Simulation summary

Compound	Symmetry	Method	Remark	Result	expt.
rock-salt potassium chloride	Fm3̄m	rev-vdW-DF2	-	polycrystalline shear modulus G 10.5 GPa; E_iso 26.7 GPa; effective isotropic Poisson ratio 0.269; elastic stiffness constant C11 47.8 GPa; elastic stiffness constant C12 5.0 GPa; elastic stiffness constant C13 5.0 GPa	shear modulus = 10.5 GPa (isotropic-solid value), Young's modulus = 24 GPa (single crystal, 298 K, forged), Poisson's ratio = 0.27 (cubic, polycrystal, 293 K), C11 = 39.8 GPa (rock-salt, single crystal, 293 K), C12 = 7.1 GPa (NaCl type, single crystal, 298 K)
cubic hafnium(IV) nitride	-	revPBE	-	polycrystalline shear modulus G 102 GPa; E_iso 258 GPa; effective isotropic Poisson ratio 0.267; elastic stiffness constant C11 344 GPa; elastic stiffness constant C12 105 GPa; elastic stiffness constant C13 105 GPa	-
Ca2CuO3	Immm	rev-vdW-DF2	-	polycrystalline shear modulus G 66.7 GPa; E_iso 169 GPa; effective isotropic Poisson ratio 0.264; elastic stiffness constant C11 184 GPa; elastic stiffness constant C12 34.6 GPa; elastic stiffness constant C13 47.8 GPa	-
body-centered cubic barium metal	-	r²SCAN+D3	-	polycrystalline shear modulus G 6.20 GPa; E_iso 15.0 GPa; effective isotropic Poisson ratio 0.211; elastic stiffness constant C11 13.2 GPa; elastic stiffness constant C12 6.4 GPa; elastic stiffness constant C13 6.4 GPa	shear modulus = 4.9 GPa (bcc), Young's modulus = 12.8 GPa (bcc), Poisson's ratio = 0.28 (bcc, polycrystal, derived from measured elastic moduli), C11 = 12.6 GPa (single crystal), C12 = 8 GPa (single crystal)
β-gallium(III) oxide	C2/m	r²SCANh	-	polycrystalline shear modulus G 82.5 GPa; E_iso 216 GPa; effective isotropic Poisson ratio 0.309; elastic stiffness constant C11 254 GPa; elastic stiffness constant C12 130 GPa; elastic stiffness constant C13 143 GPa	shear modulus = 88 GPa (β, 298 K, Voigt average of measured single-crystal stiffnesses), Young's modulus = 261 GPa (β, single crystal, thin suspended crystal, nanomechanical resonator), Poisson's ratio = 0.295 (β, single crystal)
disilicon dinitride oxide	Cmc2₁	HSEsol	-	polycrystalline shear modulus G 101 GPa; E_iso 245 GPa; effective isotropic Poisson ratio 0.210; elastic stiffness constant C11 332 GPa; elastic stiffness constant C12 86.7 GPa; elastic stiffness constant C13 56.1 GPa	shear modulus = 90.6 GPa (polycrystal, 100% dense, ultrasonic pulse-echo overlap and resonance), Young's modulus = 220 GPa (ceramic, hot-pressed), Poisson's ratio = 0.2 (ceramic, extrapolated to zero porosity, MgO additive, ultrasonic phase comparison)
wurtzite copper(I) hydride	-	PBEsol	-	polycrystalline shear modulus G 35.0 GPa; E_iso 96.3 GPa; effective isotropic Poisson ratio 0.375; elastic stiffness constant C11 173 GPa; elastic stiffness constant C12 106 GPa; elastic stiffness constant C13 106 GPa	-
orthorhombic BeSiN2	Pna21	rev-vdW-DF2	-	polycrystalline shear modulus G 176 GPa; E_iso 419 GPa; effective isotropic Poisson ratio 0.189; elastic stiffness constant C11 498 GPa; elastic stiffness constant C12 120 GPa; elastic stiffness constant C13 76.0 GPa	-
zinc-blende indium(III) arsenide	F4̄3m	LDA	-	polycrystalline shear modulus G 28.2 GPa; E_iso 73.1 GPa; effective isotropic Poisson ratio 0.297; elastic stiffness constant C11 84.3 GPa; elastic stiffness constant C12 47.9 GPa; elastic stiffness constant C13 47.9 GPa	shear modulus = 28 GPa, Young's modulus = 74 GPa, Poisson's ratio = 0.3, C11 = 83.3 GPa (single crystal, 300 K), C12 = 45.4 GPa (single crystal, 293 K, ultrasonic)
skutterudite rhodium triarsenide	-	B3LYP	-	polycrystalline shear modulus G 79.9 GPa; E_iso 194 GPa; effective isotropic Poisson ratio 0.213; elastic stiffness constant C11 226 GPa; elastic stiffness constant C12 56.0 GPa; elastic stiffness constant C13 56.0 GPa	-
BaV₂O₆·H₂O	P2₁2₁2₁	PBEsol	-	polycrystalline shear modulus G 17.2 GPa; E_iso 44.1 GPa; effective isotropic Poisson ratio 0.282; elastic stiffness constant C11 61.6 GPa; elastic stiffness constant C12 28.7 GPa; elastic stiffness constant C13 23.1 GPa	-
Ni₃₁Si₁₂	P321	PBE+D3	-	polycrystalline shear modulus G 76.4 GPa; E_iso 205 GPa; effective isotropic Poisson ratio 0.344; elastic stiffness constant C11 335 GPa; elastic stiffness constant C12 177 GPa; elastic stiffness constant C13 154 GPa	Ni31Si12 (P321): Young's modulus = 177 GPa (average in polycrystalline thin film)
theta-CuAl2	I4/mcm	revTPSS	-	polycrystalline shear modulus G 46.9 GPa; E_iso 123 GPa; effective isotropic Poisson ratio 0.317; elastic stiffness constant C11 195 GPa; elastic stiffness constant C12 75.4 GPa; elastic stiffness constant C13 64.1 GPa	shear modulus = 41.4 GPa (4.2 K, ultrasonic pulse-echo), Young's modulus = 110 GPa, Poisson's ratio = 0.34
rock-salt KBr	Fm-3m	LAK	-	polycrystalline shear modulus G 9.75 GPa; E_iso 25.1 GPa; effective isotropic Poisson ratio 0.286; elastic stiffness constant C11 48.0 GPa; elastic stiffness constant C12 5.3 GPa; elastic stiffness constant C13 5.3 GPa	shear modulus = 7.83 GPa (rock salt, 298 K, Hill average of single-crystal constants, ultrasonic pulse), Young's modulus = 27 GPa, Poisson's ratio = 0.276 (rock salt, single crystal, 300 K, Hill average of single-crystal constants, ultrasonic pulse), C11 = 34.68 GPa (NaCl type, single crystal, 298 K, adiabatic), C12 = 5.8 GPa (adiabatic)
brucite (magnesium dihydroxide)	-	vdW-DF3-opt2	-	polycrystalline shear modulus G 41.2 GPa; E_iso 98.7 GPa; effective isotropic Poisson ratio 0.197; elastic stiffness constant C11 163 GPa; elastic stiffness constant C12 46.0 GPa; elastic stiffness constant C13 13.9 GPa	shear modulus = 35.8 GPa (Brillouin elastic constants), C11 = 156.7 GPa (brucite, trigonal, single crystal, 300 K, Brillouin scattering), C12 = 44.4 GPa (brucite (CdI2-type, trigonal), single crystal, 300 K, Brillouin spectroscopy), C13 = 12 GPa (brucite, trigonal, single crystal, 300 K, Brillouin scattering)
spinel cadmium chromium selenide	-	PBE+D3	D3 may have made this false	polycrystalline shear modulus G 24.0 GPa; E_iso 65.2 GPa; effective isotropic Poisson ratio 0.355; elastic stiffness constant C11 94.8 GPa; elastic stiffness constant C12 65.0 GPa; elastic stiffness constant C13 65.0 GPa	-
copper indium telluride	I4̄2d	r²SCAN+D3	-	polycrystalline shear modulus G 22.0 GPa; E_iso 57.8 GPa; effective isotropic Poisson ratio 0.314; elastic stiffness constant C11 70.0 GPa; elastic stiffness constant C12 43.2 GPa; elastic stiffness constant C13 42.4 GPa	Young's modulus = 64 GPa (chalcopyrite, ultrasound), Poisson's ratio = 0.313
α-iron(III) oxide	-	r²SCANh	-	polycrystalline shear modulus G 94.5 GPa; E_iso 248 GPa; effective isotropic Poisson ratio 0.315; elastic stiffness constant C11 374 GPa; elastic stiffness constant C12 178 GPa; elastic stiffness constant C13 146 GPa	shear modulus = 92.8 GPa (hematite, 298 K), Young's modulus = 275 GPa (hematite), Poisson's ratio = 0.308 (hematite, polycrystal, 298 K, ultrasonic interferometry), C11 = 355.9 GPa (single crystal, 298 K, ultrasonic)
PdH	Fm-3m	rVV10	-	polycrystalline shear modulus G 32.8 GPa; E_iso 92.4 GPa; effective isotropic Poisson ratio 0.407; elastic stiffness constant C11 185 GPa; elastic stiffness constant C12 156 GPa; elastic stiffness constant C13 156 GPa	-
LaCOB	Cm	LDA	-	polycrystalline shear modulus G 41.0 GPa; E_iso 109 GPa; effective isotropic Poisson ratio 0.336; elastic stiffness constant C11 165 GPa; elastic stiffness constant C12 76.8 GPa; elastic stiffness constant C13 94.1 GPa	-
delafossite cuprous chromite	-	rVV10	-	polycrystalline shear modulus G 52.4 GPa; E_iso 141 GPa; effective isotropic Poisson ratio 0.346; elastic stiffness constant C11 198 GPa; elastic stiffness constant C12 74.4 GPa; elastic stiffness constant C13 135 GPa	C11 = 242 GPa (experimental value quoted from Aktas et al.)
tetragonal thallium indium diselenide	-	r²SCAN+D3	-	polycrystalline shear modulus G 15.9 GPa; E_iso 40.6 GPa; effective isotropic Poisson ratio 0.279; elastic stiffness constant C11 47.8 GPa; elastic stiffness constant C12 17.8 GPa; elastic stiffness constant C13 16.8 GPa	C11 = 42.11 GPa (single crystal, ultrasonic pulse-echo overlap), C12 = 12.59 GPa (single crystal, ultrasonic pulse-echo overlap), C13 = 8.93 GPa (single crystal, ultrasonic pulse-echo overlap)
CuAu-type NbIr	-	LDA	-	polycrystalline shear modulus G 121 GPa; E_iso 319 GPa; effective isotropic Poisson ratio 0.321; elastic stiffness constant C11 493 GPa; elastic stiffness constant C12 154 GPa; elastic stiffness constant C13 222 GPa	Young's modulus = 268 GPa (L1_0)
antifluorite magnesium germanide	Fm3̄m	B3LYP	-	polycrystalline shear modulus G 46.6 GPa; E_iso 108 GPa; effective isotropic Poisson ratio 0.155; elastic stiffness constant C11 117 GPa; elastic stiffness constant C12 19.3 GPa; elastic stiffness constant C13 19.3 GPa	shear modulus = 46.8 GPa (Voigt average from measured stiffnesses), C11 = 117.9 GPa (sound velocities), C12 = 23 GPa
Ta₄AlC₃ MAX phase	-	PBE+D3	-	polycrystalline shear modulus G 161 GPa; E_iso 397 GPa; effective isotropic Poisson ratio 0.235; elastic stiffness constant C11 461 GPa; elastic stiffness constant C12 159 GPa; elastic stiffness constant C13 155 GPa	shear modulus = 132 GPa, Young's modulus = 324 GPa (β, 413 MAX phase), Poisson's ratio = 0.23 (β)
dhcp La	P63/mmc	r²SCAN0	-	polycrystalline shear modulus G 12.1 GPa; E_iso 31.1 GPa; effective isotropic Poisson ratio 0.288; elastic stiffness constant C11 43.6 GPa; elastic stiffness constant C12 19.7 GPa; elastic stiffness constant C13 12.2 GPa	shear modulus = 14.7 GPa (low reliability), Young's modulus = 38.4 GPa (hcp), Poisson's ratio = 0.288 (derived from other measured elastic data)
B1 lithium chloride	-	r2SCAN	-	polycrystalline shear modulus G 24.2 GPa; E_iso 59.3 GPa; effective isotropic Poisson ratio 0.225; elastic stiffness constant C11 63.3 GPa; elastic stiffness constant C12 22.2 GPa; elastic stiffness constant C13 22.2 GPa	shear modulus = 19.23 GPa (rock salt, 295 K, Hill average of measured single-crystal constants, ultrasonic pulse), Young's modulus = 47.97 GPa (NaCl structure, polycrystal, 298 K, Voigt-Reuss-Hill average of single-crystal constants, from single-crystal elastic constants), Poisson's ratio = 0.248 (NaCl structure, polycrystal, 298 K, Voigt-Reuss-Hill average of single-crystal constants, from single-crystal elastic constants), C11 = 48.99 GPa (NaCl type, single crystal, 299 K), C12 = 23.1 GPa (single crystal, 300 K)
C15 HfV₂	-	r²SCAN0	-	polycrystalline shear modulus G 75.6 GPa; E_iso 187 GPa; effective isotropic Poisson ratio 0.237; elastic stiffness constant C11 225 GPa; elastic stiffness constant C12 56.8 GPa; elastic stiffness constant C13 74.3 GPa	Poisson's ratio = 0.37 (300 K, ultrasonic), C11 = 128 GPa (Laves C15, 200 K), C12 = 102 GPa (Laves C15, 200 K)
CaZn2	Imma	PBE	-	polycrystalline shear modulus G 23.6 GPa; E_iso 60.1 GPa; effective isotropic Poisson ratio 0.274; elastic stiffness constant C11 99.8 GPa; elastic stiffness constant C12 14.1 GPa; elastic stiffness constant C13 33.3 GPa	-
Mg₇Si₄O₁₄(OH)₂	C2	vdW-DF3-opt2	-	polycrystalline shear modulus G 90.9 GPa; E_iso 224 GPa; effective isotropic Poisson ratio 0.233	-
312 MAX phase Ti₃GeC₂	-	HSE06	-	polycrystalline shear modulus G 146 GPa; E_iso 350 GPa; effective isotropic Poisson ratio 0.201; elastic stiffness constant C11 397 GPa; elastic stiffness constant C12 105 GPa; elastic stiffness constant C13 96.5 GPa	shear modulus = 142 GPa, Young's modulus = 347 GPa (polycrystal, 298 K, resonant ultrasound spectroscopy), Poisson's ratio = 0.19
bcc molybdenum	-	HSE06	-	polycrystalline shear modulus G 146 GPa; E_iso 374 GPa; effective isotropic Poisson ratio 0.286; elastic stiffness constant C11 541 GPa; elastic stiffness constant C12 166 GPa; elastic stiffness constant C13 166 GPa	shear modulus = 126 GPa (polycrystal, 293 K), Young's modulus = 324 GPa (wire), Poisson's ratio = 0.31 (293 K), C11 = 460 GPa (bcc), C12 = 173 GPa (bcc)